1. TiTaGe2Si2 (F222): GGA-PBE volume 15 Å³ per atom
2. Cd4Se2STe (Pmm2): r²SCAN volume 29 Å³ per atom
3. GeSi₂N₄ (P2₁/m): PW91 calculated largest Eg near the Fermi energy 3.516 eV, calculated energy separation between the highest filled and lowest empty states 3.516 eV
4. TiMoN (I4₁md): GGA-PBE (remark: doubtful: it includes the strain energy of another functional's geometry) formation energy from the elements -0.8 eV per atom
5. Ir₂NiSi₆(100) slab (I4/mmm), 7.9-Å-thick slab: r²SCAN (remark: doubtful: it includes the strain energy of another functional's geometry) E_surf 1.5 J/m2
6. Rb₂KAsCl₆ (Fm-3m): r²SCAN electron band mass 0.68 m_0
7. ordered V₂CoNiSi₀.₅Ge₁.₅ (Fmm2): GGA-PBE volume 14 Å³ per atom
8. GaSb, (110)-oriented slab, thickness ≈ 9 Å, As substituted for the outermost Sb: revPBE ionization potential 4.6 eV
9. GeSb₂Se₂Te₂, neutral tellurium monovacancy (3-fold site) in a sheet, periodic cell with 28 atoms: HSE06@PBE (remark: doubtful) ionization potential 4.9 eV
10. PbCdSSe(10-10) slab (P6₃mc), 3.6-Å-thick slab: r²SCAN conduction band minimum below the vacuum level 3.6 eV
11. ordered Hf₀.₅ZrTi₀.₅N(010) slab (Amm2), 3.8-Å-thick slab: GGA-PBE mean density of states in a window of roughly ±0.2 eV centred on EF 0.975 states/eV per atom
12. BeNi(110) slab (Pm-3m), 7.3-Å-thick slab: GGA-PBEsol E_surf 2.6 J/m2
13. Ge₄Si₃C(11-20) slab (P3m1), 5.6-Å-thick slab: r²SCAN mean nearest-neighbor separation 2.223 Å, extent of the slab's atomic coordinates along the surface normal 4.654 Å, min. internuclear distance 1.585 Å
14. L12 Ni3Pd (Pm-3m): GGA-PBEsol volume 12 Å³ per atom
15. FeSb (P63/mmc), (11-20) surface, 6.0 Å film: GGA-PBE mean density of states in a window of roughly ±0.2 eV centred on EF 1.568 states/eV per atom, DOS spin polarization near EF -57.02 %, largest atomic spin magnetic moment 2.348 μ_B
16. Si2CGe (P3m1), neutral Si vacancy (site 1 of 6), 36-atom cell: GGA-PBEsol mean density of states in a window of roughly ±0.4 eV centred on EF 0.166 states/eV per atom
17. rock-salt ZrN (Fm-3m): GGA-PBEsol volume 12 Å³ per atom; vs expt.: volume = 11.99 Å³/atom (diffraction)
18. ordered Sn₀.₃₇₅Si₀.₆₂₅ (Amm2), neutral tin monovacancy (next to 3 Si and 1 Sn), Si-rich environment, 32 atoms per supercell: MACE-MPA-0 (machine-learned potential) defect formation enthalpy ΔHf 1.6 eV
19. Ca₂LiAl₃ (C2/m): SevenNet-0 (machine-learned potential) mixing enthalpy with respect to Fd-3m CaAl₂ and Fd-3m CaLi₂ -15.80 meV per atom
20. Al₄Ni₃Ag (R-3m): EAM (force field) (remark: doubtful: it relaxed to a cell whose proportions differ from the given one's by over 8%) GH 38.38 GPa, Young's modulus (Voigt–Reuss–Hill average) 103.0 GPa, C11 166.5 GPa, C12 81.92 GPa, C13 74.24 GPa, C33 185.5 GPa
21. ordered Si₀.₅Sn₀.₅(100) slab (Imm2), film thickness: 8.4 Å, termination: H: HSE calculated minimum direct energy gap 1.728 eV
22. CoAg(11-20) slab (P-6m2), 9.2-Å-thick slab: optB88-vdW electron work function 4.3 eV
23. ordered SnS₀.₅Se₀.₅ (Pmn2₁): HSE calculated minimum direct energy gap 1.500 eV
24. Ta₂Si (Ibam), gallium replacing silicon, biaxial ε∥ = -1% on (100), doping level 1/8: r²SCAN mean density of states in a window of roughly ±0.4 eV centred on EF 0.516 states/eV per atom